Calculated properties

Task: estimate the PBE result for L12 Mn$_{3}$Ge in Pm-3m.
Answer: highest magnetic moment on any atom 2.84 Bohr magnetons, spontaneous magnetization 0.34 T, absolute DOS spin polarization at E$_{F}$ 10 % and ferromagnetic stabilization energy relative to the lowest competing magnetic order -59 meV per magnetic atom
Experimentally, it has an ordered moment of 0.87 μB (powder, for Mn, saturation magnetisation per Mn). Experimentally, Mn3Ge (D0_22, I4/mmm) has a saturation magnetisation of 0.09 T (298 K).

Q: What does HSE06 give for Tl$_{2}$BF$_{5}$ in I-42m?
A: The calculated smallest direct band-gap energy E$_{g}$,dir is 3.53 eV.